DD-RSH-CAM with spin-orbit coupling gives rock-salt MgSe (Fm-3m) a theoretical band-gap energy of 3.0 eV. Experiment gives MgSe (zinc blende, F-43m) a band gap of 4.05 eV (300 K).
DD-r2SCANH with spin-orbit coupling predicts that CdBa2Se3 (Pnma) has a theoretical band-gap energy of 3.0 eV.
HSE06 predicts that tetragonal VLaO4 (I41/amd) has a theoretical band-gap energy of 4.7 eV. In experiments on VLaO4 (P21/c), the optical gap is 3.4 eV (roughly, from a Tauc plot that assumes an indirect gap, at room temperature, by diffuse reflectance, on a polycrystal).
HSE06 predicts that Mo2ScO6 (P21/c) has a theoretical band-gap energy of 0.0 eV.
HSE06 gives Sc7PtB24O48 (P1) a theoretical band-gap energy of 2.8 eV.
r2SCAN+D4 predicts that Bi2Sb2Te2S (R-3m) has a theoretical band-gap energy of 0.0 eV.
DD-RSH-CAM with spin-orbit coupling gives Ga2Se5 (C2/m) a theoretical band-gap energy of 2.0 eV.
r2SCAN gives W2O11P2 (P21/m) a theoretical band-gap energy of 2.8 eV.
HSE06 predicts that GaTb3S2 (C2/m) (remark: 4f levels left out) has a theoretical band-gap energy of 0.0 eV.
HSE06 gives Al2Ca4Si2O11 (C2) a theoretical band-gap energy of 6.6 eV.
HSE06 predicts that BaGaBO3F2 (P63/m) has a theoretical band-gap energy of 7.2 eV.
HSE06 predicts that In2Cd3S6 (P3m1) has a theoretical band-gap energy of 1.5 eV.
r2SCAN predicts that Ti4ZnAl11 (P4mm) has a theoretical band-gap energy of 0.0 eV.
HSE06 gives AlGaMgO4 (Imma) a theoretical band-gap energy of 5.3 eV.
HSE06 gives ZnAlSbTe (P3m1) a theoretical band-gap energy of 1.5 eV.
r2SCAN+rVV10 gives Cu2Al2TeS3 (C2) a theoretical band-gap energy of 1.6 eV.
r2SCAN gives C40 NbSi2 (P6422) a theoretical band-gap energy of 0.0 eV. In the lab, NbSi2 (P6422) shows a band gap of 0 eV (a metal, no gap).
r2SCAN gives Zr2PS (R3m) a theoretical band-gap energy of 0.0 eV.
HSE06 predicts that WZnMg2O6 (R3) has a theoretical band-gap energy of 4.7 eV.
HSE06 gives Mo2GdLiO8 (P2/c) a theoretical band-gap energy of 4.4 eV.
HSE06 gives pyroxene ZnCaGe2O6 a theoretical band-gap energy of 4.5 eV.
HSE06 gives MnMgF5 (C2/c) a theoretical band-gap energy of 3.1 eV.
DD-RSH-CAM with spin-orbit coupling gives Ca4Bi2O (I4/mmm) a theoretical band-gap energy of 1.0 eV.
HSE06 predicts that Y2ScN3 (Immm) has a theoretical band-gap energy of 1.0 eV.
r2SCAN gives ZrNi3Ga2 (P63/mmc) a theoretical band-gap energy of 0.0 eV.
r2SCAN gives AgGe2As3 (Cc) a theoretical band-gap energy of 0.0 eV.
HSE06 gives BaSnTeO6 (P312) a theoretical band-gap energy of 4.6 eV.
r2SCAN+rVV10 predicts that Ti2HfGe (P42/n) (ISPIN = 1) has a theoretical band-gap energy of 0.0 eV.
r2SCAN gives Al11La (I41/amd) a theoretical band-gap energy of 0.0 eV.
r2SCAN+rVV10 predicts that CuHg2BSe4 (I-42m) has a theoretical band-gap energy of 0.1 eV.
HSE06 gives In2MgN2 (R-3m) a theoretical band-gap energy of 1.1 eV.
HSE06 predicts that TiPbO4 (P2/c) has a theoretical band-gap energy of 3.2 eV.